First-principles data

Task: estimate the B3LYP result for orthorhombic K1 O10 V4 (Cmcm).
Answer: volume per atom 14.1 Å³/atom
Measurements on it find a volume of 13.26 Å³/atom (diffraction).

Task: estimate the DFT (r2SCAN) result for orthorhombic La2 S5 Zr1 (Pnma).
Answer: volume per atom 22.2 Å³/atom
When it is measured, the volume is 21.71 Å³/atom (100 K, diffraction).

Task: estimate the r2SCAN0 result for sursassite Mn2Al3Si3O11(OH)3.
Answer: volume per atom 8.9 Å³/atom
When it is measured, the volume is 9.33 Å³/atom (diffraction).

Q: What does RPBE give for cubic B6 Sr1 (Pm-3m)?
A: The volume per atom is 10.8 Å³/atom.

Task: estimate the BLYP result for Dy2O3 (Ia-3).
Answer: volume per atom 15.7 Å³/atom
In the lab, it shows a volume of 15.01 Å³/atom (diffraction).

Q: What does DFT (PBE) give for Cs2AgInCl6 double perovskite?
A: The volume per atom is 30.3 Å³/atom.
Measurements on Cs2AgInCl6 (Fm-3m) find a volume of 28.68 Å³/atom (213 K, diffraction).

Q: What does MS2 give for Fe2P-type Pt2Ge?
A: The volume per atom is 15.1 Å³/atom.

Q: What does LAK give for orthorhombic Cd1 Cu2 S4 Si1 (Pmn2_1)?
A: The volume per atom is 20.0 Å³/atom.
Measurements on it find a volume of 19.24 Å³/atom (diffraction).

Q: What does DFT (r2SCAN) give for Te-I?
A: The volume per atom is 36.4 Å³/atom.
Experiment gives it a volume of 33.99 Å³/atom (diffraction).

Task: estimate the AM05 result for monoclinic K3 Mo10 O30 (C2/m).
Answer: volume per atom 14.8 Å³/atom
In the lab, K3 Mo10 O30 (C2/m) shows a volume of 14.08 Å³/atom (diffraction).

Task: estimate the BLYP result for trigonal Ba3 Mg1 O9 Ta2 (P-3m1).
Answer: volume per atom 14.5 Å³/atom
Experimentally, Ba3 Mg1 O9 Ta2 (P-3m1) has a volume of 13.65 Å³/atom (diffraction).

Task: estimate the DFT (PBE) result for alpha-LiZnPO4.
Answer: volume per atom 12.5 Å³/atom
When it is measured, the volume is 12.02 Å³/atom (diffraction).

Task: estimate the r2SCAN+rVV10 result for chalcopyrite AgAlSe2.
Answer: volume per atom 24.3 Å³/atom
Measurements on it find a volume of 23.83 Å³/atom (diffraction).

Q: What does r2SCAN+rVV10 give for cubic Te1 Yb1 (Fm-3m)?
A: The volume per atom is 30.2 Å³/atom.
When it is measured, the volume is 32.25 Å³/atom (diffraction).

Task: estimate the HSEsol result for tolbachite (CuCl2).
Answer: volume per atom 23.1 Å³/atom
In the lab, CuCl2 (C2/m) shows a volume of 21.92 Å³/atom (diffraction).

Task: estimate the SCAN result for jeppeite (K2Ti6O13).
Answer: volume per atom 12.6 Å³/atom
Experiment gives K2Ti6O13 (C2/m) a volume of 12.73 Å³/atom (diffraction).

Task: estimate the revPBE result for Pb4FeSb6S14 (P21/c) (remark: it relaxed far from the starting structure).
Answer: volume per atom 28.2 Å³/atom
When Pb4FeSb6S14 (P21/c) is measured, the volume is 24.27 Å³/atom (296 K, diffraction).

Task: estimate the MS2 result for A15 V3Ir.
Answer: volume per atom 13.3 Å³/atom
In the lab, it shows a volume of 13.70 Å³/atom (diffraction).

Q: What does MS2 give for ZnWO4 (P2/c)?
A: The volume per atom is 10.9 Å³/atom.
Experimentally, it has a volume of 11.03 Å³/atom (diffraction).

Q: What does revPBE give for hexagonal Pd2Ge (P-62m)?
A: The volume per atom is 15.7 Å³/atom.

Task: estimate the optB88-vdW result for Eu3In2P4 (Pnnm).
Answer: volume per atom 25.0 Å³/atom
Experiment gives Eu3In2P4 (Pnnm) a volume of 25.59 Å³/atom (90 K, diffraction).

Q: What does PBE+D3 give for PdCrO2 delafossite?
A: The volume per atom is 11.0 Å³/atom.

Q: What does HSEsol give for lillianite Pb3Bi2S6?
A: The volume per atom is 25.2 Å³/atom.
When it is measured, the volume is 25.89 Å³/atom (diffraction).

Q: What does PET-OMat (a learned potential that was trained on PBE), at its own relaxed structure and not DFT's give for orthorhombic Bi2S3?
A: The volume per atom is 26.4 Å³/atom.
Experimentally, it has a volume of 25.36 Å³/atom (diffraction).